DFT (PBEsol) run on HfTaC2 (P-4m2), (100) in-plane biaxial strain of +2% finished: lattice constant c = 5.013 Å, volumetric mass density = 10.67 g cm⁻³, mean nearest-neighbor separation = 2.107 Å, shortest center-to-vertex distance in the Ta coordination polyhedron = 2.079 Å, largest Ta–ligand distance in the first coordination shell = 2.098 Å, strain component in the direction normal to (100) = -1.729 % [experiment: unstrained Ta0.5Hf0.5C (alloy, rock salt, Fm-3m): density 13.6 g/cm³ (X-ray diffraction)]
PBE+D3(BJ) run on antimony(III) telluride (R-3m), +3% strain applied along the [11-20] axis finished: lattice constant c = 29.46 Å, volumetric mass density = 6.552 g cm⁻³, mean nearest-neighbor separation = 3.033 Å, shortest center-to-vertex distance in the Te coordination polyhedron = 3.003 Å, largest Te–ligand distance in the first coordination shell = 3.164 Å, mean lateral strain ε_lat = -0.995 % [experiment: unstrained Sb2Te3 (Bi2Te3-type rhombohedral, R-3m): a = 4.267, c = 30.451 Å (300 K, hexagonal setting, neutron powder diffraction); unstrained Sb2Te3 (rhombohedral, R-3m): density 6.5 g/cm³]
DFT (PBEsol) run on AgPb3 (I4/mmm), +1.5% biaxial strain in the (100) plane finished: lattice constant c = 9.675 Å, volumetric mass density = 11.38 g cm⁻³, mean nearest-neighbor separation = 3.291 Å, shortest center-to-vertex distance in the Ag coordination polyhedron = 3.282 Å, largest Ag–ligand distance in the first coordination shell = 3.456 Å, strain component in the direction normal to (100) = -2.912 %
DFT (PBE) run on AlCu (R-3m), +0.8% biaxial strain in the (10-10) plane finished: lattice constant c = 12.46 Å, volumetric mass density = 5.406 g cm⁻³, mean nearest-neighbor separation = 2.613 Å, shortest center-to-vertex distance in the Al coordination polyhedron = 2.613 Å, largest Al–ligand distance in the first coordination shell = 2.804 Å, strain component in the direction normal to (10-10) = -0.911 % [experiment: unstrained AlCu (body-centered orthorhombic): density 5.13 g/cm³]
PBE+D3(BJ) run on ordered MoTiS3.5Se0.5 (P3m1) (remark: doubtful) finished: lattice constant c = 23.95 Å
DFT (PBE) run on In3Ga2P5 (I-4m2), -2.4% uniaxial strain along [100] finished: lattice constant c = 29.33 Å, volumetric mass density = 4.454 g cm⁻³, mean nearest-neighbor separation = 2.474 Å, shortest center-to-vertex distance in the P coordination polyhedron = 2.400 Å, largest P–ligand distance in the first coordination shell = 2.558 Å, mean lateral strain ε_lat = 0.582 %
DFT-LDA run on Tl3Mg (P6_3/mmc), -3% strain applied along the [11-20] axis finished: lattice constant c = 5.403 Å, volumetric mass density = 10.52 g cm⁻³, mean nearest-neighbor separation = 3.201 Å, shortest center-to-vertex distance in the Mg coordination polyhedron = 3.203 Å, largest Mg–ligand distance in the first coordination shell = 3.328 Å, mean lateral strain ε_lat = 1.420 %
DFT (PBEsol) run on LaGaAs (I-4m2), (100) in-plane biaxial strain of -2% finished: lattice constant c = 15.91 Å, volumetric mass density = 6.933 g cm⁻³, mean nearest-neighbor separation = 2.696 Å, shortest center-to-vertex distance in the As coordination polyhedron = 2.442 Å, largest As–ligand distance in the first coordination shell = 2.454 Å, strain component in the direction normal to (100) = 2.682 %
DFT (PBE) run on ordered PdSi0.25Ge0.75 (I4mm), -0.8% strain applied along the [100] axis finished: lattice constant c = 10.39 Å, volumetric mass density = 8.893 g cm⁻³, mean nearest-neighbor separation = 2.565 Å, shortest center-to-vertex distance in the Pd coordination polyhedron = 2.495 Å, largest Pd–ligand distance in the first coordination shell = 3.029 Å, mean lateral strain ε_lat = 0.180 %
DFT (PBEsol) run on hexagonal close-packed lithium metal (remark: doubtful) finished: lattice constant c = 5.003 Å [experiment: a = 3.111, c = 5.093 Å (78 K, diffraction)]
DFT (PBEsol) run on Mn2HgTe3 (I-4m2), non-spin-polarized (remark: doubtful) finished: lattice constant c = 18.76 Å
DFT (PBEsol) run on Pt6Au5Zn (P-6m2), (10-10) in-plane biaxial strain of +1.6% finished: lattice constant c = 28.47 Å, volumetric mass density = 19.25 g cm⁻³, mean nearest-neighbor separation = 2.731 Å, shortest center-to-vertex distance in the Pt coordination polyhedron = 2.624 Å, largest Pt–ligand distance in the first coordination shell = 2.951 Å, strain component in the direction normal to (10-10) = -1.430 %
DFT (PBE) run on α-zirconium, (10-10) in-plane biaxial strain of +3% finished: lattice constant c = 5.329 Å, volumetric mass density = 6.301 g cm⁻³, mean nearest-neighbor separation = 3.185 Å, shortest center-to-vertex distance in the Zr coordination polyhedron = 3.185 Å, largest Zr–ligand distance in the first coordination shell = 3.319 Å, strain component in the direction normal to (10-10) = -2.604 % [experiment: unstrained Zr (hcp, P63/mmc): a = 3.23, c = 5.133 Å (298 K); unstrained Zr (α, P63/mmc): density 6.5 g/cm³]
DFT (PBEsol) run on PbSnNb2O6 (P4/mmm), (100) in-plane biaxial strain of +0.8% finished: lattice constant c = 8.115 Å, volumetric mass density = 7.631 g cm⁻³, mean nearest-neighbor separation = 2.185 Å, shortest center-to-vertex distance in the Sn coordination polyhedron = 2.849 Å, largest Sn–ligand distance in the first coordination shell = 2.868 Å, strain component in the direction normal to (100) = -0.508 %
DFT (PBEsol) run on tetragonal BTO (P4mm), (100) in-plane biaxial strain of +0.8% finished: lattice constant c = 4.077 Å, volumetric mass density = 6.055 g cm⁻³, mean nearest-neighbor separation = 2.082 Å, shortest center-to-vertex distance in the Ba coordination polyhedron = 2.774 Å, largest Ba–ligand distance in the first coordination shell = 2.921 Å, strain component in the direction normal to (100) = -0.529 % [experiment: unstrained BaTiO3 (P4mm): density 6.1 g/cm³ (filler, printed as specific gravity); unstrained BaTiO3 (tetragonal perovskite, P4mm): a = 3.992, c = 4.036 Å (298 K)]
DFT (PBEsol) run on Cu2GaAlO4 (P-3m1), +3.6% biaxial strain in the (10-10) plane finished: lattice constant c = 11.76 Å, volumetric mass density = 5.477 g cm⁻³, mean nearest-neighbor separation = 1.916 Å, shortest center-to-vertex distance in the Ga coordination polyhedron = 1.967 Å, largest Ga–ligand distance in the first coordination shell = 2.021 Å, strain component in the direction normal to (10-10) = -2.264 %
DFT (PBE) run on hafnia (P4_2/nmc), -1.5% strain applied along the [100] axis finished: lattice constant c = 5.273 Å, volumetric mass density = 10.26 g cm⁻³, mean nearest-neighbor separation = 2.063 Å, shortest center-to-vertex distance in the Hf coordination polyhedron = 2.055 Å, largest Hf–ligand distance in the first coordination shell = 2.078 Å, mean lateral strain ε_lat = 0.563 % [experiment: unstrained HfO2 (phase not stated): density 10.108 g/cm³ (X-ray diffraction)]
DFT (PBE) run on Tb2BiO2 (I4/mmm), (100) in-plane biaxial strain of +3% finished: lattice constant c = 14.06 Å, volumetric mass density = 8.495 g cm⁻³, mean nearest-neighbor separation = 2.531 Å, shortest center-to-vertex distance in the O coordination polyhedron = 2.245 Å, largest O–ligand distance in the first coordination shell = 2.290 Å, strain component in the direction normal to (100) = -2.015 % [experiment: unstrained Tb2BiO2 (I4/mmm): c = 13.326 Å (pristine, no excess oxygen)]
DFT (PBEsol) run on dimanganese antimonide (P4/nmm), ferromagnetically ordered (remark: doubtful) finished: lattice constant c = 6.284 Å, mean nearest-neighbor separation = 2.643 Å [experiment: Mn2Sb (P4/nmm): a = 4.077, c = 6.545 Å (295 K, powder X-ray diffraction)]
DFT (PBE) run on rhombohedral BiFeO3 (R3c), -2% biaxial strain in the (10-10) plane (remark: not the ground state) finished: lattice constant c = 13.60 Å, volumetric mass density = 8.569 g cm⁻³, mean nearest-neighbor separation = 2.051 Å, shortest center-to-vertex distance in the Bi coordination polyhedron = 2.359 Å, largest Bi–ligand distance in the first coordination shell = 2.496 Å, strain component in the direction normal to (10-10) = 1.605 % [experiment: unstrained BiFeO3 (R3c): density 8.39 g/cm³ (polycrystal, X-ray); unstrained BiFeO3 (R3c): a = 5.579, c = 13.869 Å (298 K, diffraction)]
DFT (PBE) run on CaCoO2 (P4/mmm), +0.8% strain applied along the [100] axis finished: lattice constant c = 3.233 Å, volumetric mass density = 4.602 g cm⁻³, mean nearest-neighbor separation = 2.055 Å, shortest center-to-vertex distance in the Ca coordination polyhedron = 2.495 Å, largest Ca–ligand distance in the first coordination shell = 2.513 Å, mean lateral strain ε_lat = -0.285 %
DFT (PBEsol) run on TaWCo6 (P-6m2), -1.2% strain applied along the [11-20] axis finished: lattice constant c = 4.087 Å, volumetric mass density = 13.16 g cm⁻³, mean nearest-neighbor separation = 2.443 Å, shortest center-to-vertex distance in the Co coordination polyhedron = 2.392 Å, largest Co–ligand distance in the first coordination shell = 2.673 Å, mean lateral strain ε_lat = 0.324 %
DFT (PBEsol) run on HfTiZr2O8 (I-42m), +3% biaxial strain in the (100) plane finished: lattice constant c = 10.65 Å, volumetric mass density = 6.595 g cm⁻³, mean nearest-neighbor separation = 1.978 Å, shortest center-to-vertex distance in the Ti coordination polyhedron = 1.855 Å, largest Ti–ligand distance in the first coordination shell = 1.855 Å, strain component in the direction normal to (100) = -1.967 %
DFT (PBEsol) run on Fe2AsCl (P-6m2) (remark: doubtful) finished: lattice constant c = 5.597 Å, mean distance between the chlorine site and the 6 closest atoms = 2.644 Å
DFT (PBEsol) run on Pb3O4 (P42/mbc), -1% uniaxial strain along [100] finished: lattice constant c = 6.657 Å, volumetric mass density = 8.785 g cm⁻³, mean nearest-neighbor separation = 2.189 Å, shortest center-to-vertex distance in the O coordination polyhedron = 2.148 Å, largest O–ligand distance in the first coordination shell = 2.342 Å, mean lateral strain ε_lat = 0.484 % [experiment: unstrained Pb3O4 (P42/mbc): density 9.1 g/cm³ (298 K); unstrained Pb3O4 (minium, P42/mbc): a = 8.815, c = 6.565 Å]
DFT (PBE) run on ordered AlP0.5Sb0.5 (P-4m2), +1.2% strain applied along the [100] axis finished: lattice constant c = 5.839 Å, volumetric mass density = 3.393 g cm⁻³, mean nearest-neighbor separation = 2.497 Å, shortest center-to-vertex distance in the Al coordination polyhedron = 2.446 Å, largest Al–ligand distance in the first coordination shell = 2.642 Å, mean lateral strain ε_lat = -0.295 %
DFT (PBEsol) run on ordered Sn0.75Ge0.25Te (R3m), (10-10) in-plane biaxial strain of -1.2% finished: lattice constant c = 10.70 Å, volumetric mass density = 6.588 g cm⁻³, mean nearest-neighbor separation = 2.959 Å, shortest center-to-vertex distance in the Te coordination polyhedron = 2.859 Å, largest Te–ligand distance in the first coordination shell = 3.353 Å, strain component in the direction normal to (10-10) = 1.117 %
DFT (PBE) run on zirconium silicate (P-4m2) (remark: doubtful) finished: lattice constant c = 5.766 Å
DFT (PBEsol) run on CuAu-ordered Ga2SbAs (P-4m2), -1.6% biaxial strain in the (100) plane finished: lattice constant c = 5.807 Å, volumetric mass density = 5.538 g cm⁻³, mean nearest-neighbor separation = 2.509 Å, shortest center-to-vertex distance in the As coordination polyhedron = 2.475 Å, largest As–ligand distance in the first coordination shell = 2.495 Å, strain component in the direction normal to (100) = 1.064 %
DFT (PBE) run on Ag2CeAs2 (P-3m1), -1.5% biaxial strain in the (10-10) plane finished: lattice constant c = 6.728 Å, volumetric mass density = 7.638 g cm⁻³, mean nearest-neighbor separation = 2.728 Å, shortest center-to-vertex distance in the As coordination polyhedron = 2.678 Å, largest As–ligand distance in the first coordination shell = 2.951 Å, strain component in the direction normal to (10-10) = 1.230 %
DFT (PBEsol) run on CdHfO3 (R3c) (remark: doubtful) finished: lattice constant c = 14.38 Å
r2SCAN meta-GGA run on TiZrCN (P4/mmm), -1.5% uniaxial strain along [100] finished: lattice constant c = 4.445 Å, volumetric mass density = 6.070 g cm⁻³, mean nearest-neighbor separation = 2.222 Å, shortest center-to-vertex distance in the N coordination polyhedron = 2.222 Å, largest N–ligand distance in the first coordination shell = 2.254 Å, mean lateral strain ε_lat = 0.310 %